Compound  Symmetry  System  expt.  Theory  Remark  Calculated band gap [eV]
InAl7Si16O40(O2)4  No. 1  -  -  HSE06 hybrid DFT  -  5.44
stibiopalladinite (Pd5Sb2)  -  non-spin-polarized  -  r2SCAN meta-GGA  -  0.00
Ti36B  No. 164  non-spin-polarized  -  r2SCAN meta-GGA  -  0.00
Mg5Se4S  No. 71  -  -  HSEsol  -  2.69
Pb16Zr15MoO48  No. 1  -  -  HSE06 hybrid DFT  -  1.99
Mg2ZnAs2  P3m1  -  -  an optimally tuned hybrid with spin-orbit coupling  -  1.18
BaS2  C2/c  -  BaS2 (C2/c): band gap = 2.72 eV (nanostructure, diffuse reflectance)  evGW0  -  3.77
CaLaAlO4  No. 107  -  -  HSEsol  -  4.50
ZrNbO4F  No. 9  -  -  DD-r²SCANH with spin-orbit coupling  -  5.40
ScInS3  No. 36  -  -  HSE06 hybrid DFT  -  2.67
Lu15ScO16Se8  No. 8  -  -  r²SCANh  -  3.07
pyrite-type RhTe2  -  -  band gap = 0 eV (a metal, no gap)  HSE06 hybrid DFT  -  0.00
MnPd12Cu6  No. 148  -  -  r2SCAN meta-GGA  -  0.00
MgBe2Se3  No. 36  -  -  HSE06 hybrid DFT  -  4.37
Ta15Rh40Ge8  Cm  -  -  revTPSS  -  0.00
CsMg4P3  No. 166  -  -  HSE06 hybrid DFT  -  1.82
Ba5Sb2O2  No. 12  -  -  evGW0  -  1.99
Ba3Ga3SbSi2O14  No. 150  -  -  HSE06 hybrid DFT  -  5.41
AlC3NS2Cl5  No. 2  -  -  GW (G0W0@r²SCAN)  -  2.25
Tl3VO4  No. 44  -  -  HSE06 hybrid DFT  -  3.36
BiInSe3  No. 160  -  BiInSe3 (alloy, R-3m): band gap = 0.85 eV (film, optical)  r2SCAN meta-GGA  -  1.16
smithsonite (ZnCO3)  No. 167  -  -  DD-RSH-CAM with spin-orbit coupling  -  8.23
Cu2InAlTeS3  No. 1  -  -  HSE06 hybrid DFT  -  1.70
FeIrO4  No. 109  -  -  HSE06 hybrid DFT  -  0.57
Mg4ZnSe5  Cmc21  -  -  HSE06 hybrid DFT  -  3.35
Ag2HgSiTe4  No. 121  -  -  HSE06 hybrid DFT  -  0.68
YSBr  Pmmn  -  -  optB86b-vdW  -  2.77
MgSn(BO3)2  R-3  -  -  an optimally tuned hybrid with spin-orbit coupling  -  7.30
Ac2MnO5  No. 62  -  -  r²SCAN+rVV10  -  2.81
Ra2HoBiO6  No. 225  -  -  HSE06 hybrid DFT  4f levels left out  3.43
half-Heusler ScAuSn  F-43m  -  -  r²SCANh  -  0.53
HgCd2Te2Se  No. 8  -  -  r²SCAN+rVV10  -  0.46